Computed values

GaSb$_{3}$Se$_{4}$Te$_{2}$ (R3m), -0.8% equibiaxial strain in (0001) by rev-vdW-DF2 → calculated band gap E$_{g}$ 0.00 eV
SrPdNi4 (P-6m2) by GGA-PBEsol → atomic volume 14.8 Å^3/atom
hafnium zirconium platinum sulfide HfZrPtS$_{6}$ (Cm) by TASK → orientationally averaged effective hole mass (harmonic average) 0.794 m_0
C15b MgCu$_{4}$Sn by HSE → calculated band gap E$_{g}$ 0.00 eV
Li$_{2}$H$_{4}$O$_{2}$BrI (Pmm2), -1% [001] uniaxial strain by GGA-PBEsol (remark: without LO-TO splitting) → highest Γ-point phonon frequency 3344 1/cm
Li$_{3}$PO$_{4}$ (I$\bar{4}$2m) by SCAN+rVV10 → atomic volume 9.4 Å^3/atom; vs measured: Li3PO4 (Pnma): volume = 9.89 Å³/atom (diffraction)
Zn$_{3}$S$_{2}$Te (I$\bar{4}$m2), +3.6% biaxial strain parallel to (001), zero out-of-plane strain by r²SCAN → strain energy E$_{s}$ 24.08 meV per atom, mean in-plane stress σ$_{∥}$ (positive = tensile) 4.581 GPa
cesium rubidium sulfide Cs$_{3}$RbS$_{2}$ (P$\bar{4}$m2), at 0.5 GPa by r2SCAN+D3(BJ)-ATM → static dielectric constant κ 6.3
L12 FePt$_{3}$ (Pm$\bar{3}$m), +1.6% equibiaxial strain in (001) by MEAM (force field) (remark: not the ground state) → strain energy E$_{s}$ 4.673 meV per atom, mean in-plane stress σ$_{∥}$ (positive = tensile) 3.126 GPa
zinc tin nitride ZnSnN$_{2}$ (R$\bar{3}$m) by mBEEF → atomic volume 11.2 Å^3/atom
intermetallic TiMo$_{2}$Al$_{2}$ (P4/mbm) by r²SCAN (remark: doubtful) → bulk resistivity at room temperature 76.4 micro-ohm cm
Mg$_{2}$ZnSe$_{2}$Te (I$\bar{4}$m2) by GGA-PBEsol → softest optical mode frequency at q = 0 (negative if unstable) 46.41 1/cm, mean electronic dielectric constant ε$_{∞}$ 5.941, mean long-wavelength refractive index 2.437
intermetallic Sc$_{3}$Zr$_{2}$TiCo$_{6}$ (Cmmm) by GGA-PBEsol → atomic volume 14.7 Å^3/atom
gold tin bismuth antimonide Au$_{3}$Sn$_{6}$BiSb$_{2}$ (C2/m), -0.75% [001] uniaxial strain by HSE → atomic volume 25.9 Å^3/atom
P8SeS3 (P1) by r2SCAN+D3(BJ) → E$_{form}$ -0.05 eV per atom
Cu2SiS3 (Cmc21) by r²SCAN (remark: without LO-TO splitting) → highest Γ-point phonon frequency 553 1/cm